Q: What does MS0 give for orthorhombic Ga3InZn4Zr8 (#71)?
A: The density of states within about 0.4 eV of the Fermi level is 0.674 states/eV per atom.

Task: estimate the rev-vdW-DF2 result for rhombohedral CaGe2P2 (#166) (same cell size and shape as SrGe2P2).
Answer: density of states within about 0.2 eV of the Fermi level 0.071 states/eV per atom

Q: What does HSE06+D3 give for triclinic C4H5N3O2 (#1) (+1.5% uniaxial deformation along [100]) (remark: doubtful)?
A: The mean electron mass is 2.61 electron masses.

Q: What does r2SCAN+D3(BJ) give for p-chloranil (C6Cl4O2) (under biaxial strain of +0.75% in the (001) plane) (remark: doubtful)?
A: The mean electron mass is 3.85 electron masses.

Q: What does r2SCAN meta-GGA give for Pb2Sn2SeS3 (I4/mmm)?
A: The density is 6.511 g/cm³, the mean distance to the nearest neighbour is 2.951 Å, the lattice constant a is 5.950 Å, the lattice constant c is 11.91 Å and the mean distance from the Pb site to its 6 nearest neighbours is 2.977 Å.

Task: estimate the r2SCAN meta-GGA result for monoclinic Cl2HfI4Zr (#5) (under biaxial strain of -1% in the (001) plane) (remark: doubtful).
Answer: density of states within about 0.2 eV of the Fermi level 0.320 states/eV per atom

Task: estimate the DFT (PBEsol) result for orthorhombic AsHf2Sc (#63) (remark: without LO-TO splitting).
Answer: top optical phonon 230 cm⁻¹

Q: What does DFT (PBEsol) give for tetragonal Pt2SmZn2 (#123) (+1.6% equibiaxial strain in (110), other strain components zero)?
A: The calculated band gap is 0.00 eV.

Task: estimate the PET-MAD-S 1.6+D3(BJ) (machine-learned potential) result for triclinic C4H8N10S8 (#2).
Answer: lowest optical phonon at the zone centre (negative if imaginary) 47.74 cm⁻¹

Q: What does PET-OMAD-S+D3(BJ) (machine-learned potential) give for monoclinic C14H8O2 (#14)?
A: The bulk modulus is 11 GPa.

Q: What does MS1 give for TaNb (Pmm2)?
A: The volume is 17.7 Å³ per atom.

Q: What does DFT (PBEsol) give for triclinic Mg2O7V2 (#2)?
A: The volume is 12.1 Å³ per atom.
In the lab, it shows a volume of 12.13 Å³/atom (diffraction).

Task: estimate the DFT (PBEsol) result for La3Au2 (P4/mbm) (remark: without LO-TO splitting).
Answer: top optical phonon 111 cm⁻¹

Q: What does DFT (PBEsol) give for an ultrathin sheet of ordered As2S1.5Te1.5 (under an in-plane biaxial strain of -3%)?
A: The mean distance to the nearest neighbour is 2.521 Å, the height between the outermost atoms is 7.193 Å, the shortest distance from As to its first shell of neighbours is 2.333 Å and the longest distance from As to its first shell of neighbours is 3.355 Å.

Task: estimate the SevenNet-0 (machine-learned potential) result for monoclinic BiCu2LaO2Te2 (#8).
Answer: volume 20.5 Å³ per atom

Task: estimate the mBEEF result for trigonal ErO8Rb3V2 (#164) (same cell size and shape as K3ErV2O8).
Answer: net moment 0.21 μB per atom